VN (vanadium(III) nitride) (space group P6₃/mmc)
functional: PBEsol
atomic volume: 8.4 A^3/atom
observed: VN (Fm-3m): volume = 8.82 Å³/atom (293 K, diffraction)

L12-ordered Fe₃Pt
functional: PBEsol
elastic stiffness coefficient c44: 106.5 GPa
maximum spin magnetic moment on a single atom: 2.545 Bohr magnetons
isotropic Poisson ratio (VRH): 0.343
longitudinal sound speed in the polycrystalline material: 4.664 km s⁻¹
transverse sound velocity vt of the polycrystalline aggregate: 2.282 km s⁻¹
Debye temperature from elastic wave velocities: 330.4 K
observed: ordered moment = 2.7 μB (for Fe)